First-principles data

formula	symmetry	case	functional	remark	result	expt.
dolomite CaMgC2O6	-	-	BEEF-vdW	-	elastic stiffness coefficient c33 105 GPa; elastic stiffness coefficient c44 36.7 GPa; elastic stiffness coefficient c66 63.4 GPa	C33 113 GPa (dolomite, 298 K), C44 39.8 GPa (dolomite)
CsCl-type AuCs	-	-	optB88-vdW	-	unit cell dimension a 4.256 Å	a = 4.263 Å (X-ray diffraction)
VCsO3	No. 57	-	optB86b-vdW	-	cell volume per atom 19.0 Å3/atom	volume 19.11 Å³/atom (diffraction)
cubic FeS2	-	-	r2SCAN meta-GGA	-	cell volume per atom 13.2 Å3/atom	volume 13.24 Å³/atom (diffraction)
zircon-type VGdO4	-	-	RPBE, Reuss's bound, as under hydrostatic pressure	-	incompressibility 102 GPa	bulk modulus 114.6 GPa (powder, ultrasonic measurements)
hcp Co	-	-	rev-vdW-DF2	-	incompressibility 229 GPa	bulk modulus 181.5 GPa
siderite (FeCO3)	No. 167	-	revPBE+D3	D3 may have made this false	elastic stiffness coefficient c33 131 GPa; elastic stiffness coefficient c44 39.1 GPa; elastic stiffness coefficient c66 59.2 GPa	C33 125 GPa (by Brillouin spectroscopy), C44 41 GPa (by Brillouin spectroscopy), C66 59 GPa (give or take 3, by Brillouin spectroscopy)
NaBO2	No. 167	-	SCAN	-	cell volume per atom 10.5 Å3/atom	volume 11.08 Å³/atom (diffraction)
zinc-blende ZnS	F-43m	on the r2SCAN structure	r2SCAN with independent particles and G0W0's gap	-	electronic part of the relative permittivity (εel) 5.03	electronic permittivity 5.13 (cubic)
CrB-type NiB	-	-	revPBE	-	ΔHf -0.23 eV per atom	formation enthalpy -46.4 kJ/mol, or -0.24 eV/atom (orthorhombic, 298 K)
CsCl-type TlBr	Pm-3m	on the r2SCAN+D4 structure	r2SCAN meta-GGA	of the electrons alone, at long wavelengths	refraction index 2.34; double refraction 0.000	refractive index 2.35 (at 750 nm)
defect chalcopyrite Ga2HgSe4	-	after r2SCAN+rVV10 structural relaxation	PBE0	-	calculated smallest valence-to-conduction band separation at the same k-point 2.50 eV	smallest direct gap 1.95 eV (thiogallate, 300 K, optical)
TaFe2	P63/mmc	-	optB88-vdW	-	unit cell dimension a 4.744 Å; lattice parameter c 7.833 Å	a = 4.81, c = 7.85 Å (hexagonal)
Pt3Ta	No. 11	-	OFR2	-	ΔHf -0.74 eV per atom	-
hexagonal P4O10	No. 161	-	HSE06 hybrid DFT	it relaxed far from the starting structure	ΔHf -2.03 eV per atom	formation enthalpy -713.2 kcal/mol, or -2.209 eV/atom (hexagonal (H form), 298 K)
Ru3Ba4O10	No. 64	-	DFT-LDA	-	incompressibility 125 GPa	bulk modulus 113.3 GPa (X-ray diffraction to 5.4 GPa)